Simulation summary

According to LDA, KInBr2 (potassium indium bromide) (space group P-3m1) has a volume of 33.1 Å³ per atom.
When unstrained Ti4AlN3 (P63/mmc) is measured, the highest zone-centre phonon is 592 cm⁻¹ (300 K, Raman scattering). According to PET-MAD-S 1.6 (machine-learned potential), 413 MAX phase Ti4AlN3 (under biaxial strain of +2% in the (0001) plane, other dimensions fixed) (remark: without LO-TO splitting) has a top optical phonon of 565 cm⁻¹.
At the PBE+U level, Gd3Pd2Si3 (space group Cmcm) shows a volume of 20.2 Å³ per atom.
According to HSE06, In2AlAs2P (space group P3m1) (under 3 GPa) has a theoretical smallest direct gap of 1.514 eV.
At the PET-OMat-S (machine-learned potential) level, CoNiSi2 (cobalt nickel silicide) (space group P2_1) shows a volume of 11.1 Å³ per atom.
At the PBE+D3(BJ) level, WNbS3Se (space group P3m1) shows a density of 6.709 g/cm³, a mean distance to the nearest neighbour of 2.457 Å, a lattice constant a of 3.252 Å, a lattice constant c of 12.21 Å and a mean distance from the Nb site to its 6 nearest neighbours of 2.509 Å.
At the PBEsol+U level, cubic perovskite rubidium nickel fluoride shows a largest spin moment on one atom of 1.792 μB.
According to MACE-MPA-0 (machine-learned potential), Nb8Al2C3N3 (space group P-3m1) (+1.5% uniaxial strain along [0001]) has an energy relative to the unstrained cell of 1.815 meV/atom and a uniaxial stress, positive in tension of 2.958 GPa.